Calculated properties

Bi11La16RuTe4 (space group I4/mmm); r2SCAN+rVV10; density: 7.58 g/cm³; energy above competing phases: 43 meV/atom; cohesive energy: 4.87 eV/atom; states at Fermi level: 0.45 per eV per atom
BeOsSi (space group Ama2); r2SCAN; bulk modulus: 257 GPa
C6Hf5Ti(131) (space group C2/m); r2SCAN; adsorption energy of whole NH3 in r2SCAN: -0.94 eV
ordered MgTe0.2Se0.8 (space group R3m); HSE06+D3; net moment: 0.0 μB per atom
AsGe2N39Si18Zn20 (space group P1); r2SCAN; energy above competing phases: 53 meV/atom; cohesive energy: 4.73 eV/atom
orthorhombic perovskite LaO3V; r2SCAN; volume: 12 Å³ per atom [expt.: volume 12.11 Å³/atom (diffraction)]
Ge3Mg2O8 (space group Pmn2_1); HSE06; net moment: 0.0 μB per atom
Al3Sc2W (space group R-3m); r2SCAN; computed band gap: 0.0 eV